DFT results

r²SCAN gives WTeO6 [P312, trigonal] a volume of 11 Å³/atom.
r²SCAN+rVV10 gives Sr2Ga2Se [R-3m] a volume of 27 Å³/atom.
r²SCAN gives MgTe2O5 [Pbcn, orthorhombic] a volume of 15 Å³/atom. In the lab, MgTe2O5 (Pbcn) shows a volume of 14.44 Å³/atom (295 K, diffraction).
r²SCAN gives LiZn2Al [Pmmn, orthorhombic] a volume of 14 Å³/atom.
r²SCAN+rVV10 gives RhAsS [P213, cubic] a volume of 16 Å³/atom.
r²SCAN gives NaBaP [P-62m, hexagonal] a volume of 28 Å³/atom. In the lab, it shows a volume of 28.37 Å³/atom (diffraction).
PBEsol predicts that MoZn7 [Fm-3m] has a volume of 14 Å³/atom.
r²SCAN predicts that HoPd2Pb [P63/mmc, hexagonal] has a volume of 20 Å³/atom.
r²SCAN+rVV10 gives Cs2NiI6 [I4/mmm, tetragonal] a volume of 40 Å³/atom.
r²SCAN+rVV10 predicts that Tl2Po2O5 [I-4m2, tetragonal] has a volume of 19 Å³/atom.
r²SCAN+rVV10 predicts that NaTh2S6 [Pmm2, orthorhombic] has a volume of 25 Å³/atom.
r²SCAN gives NaTcO3 [Pm-3m, cubic] a volume of 11 Å³/atom.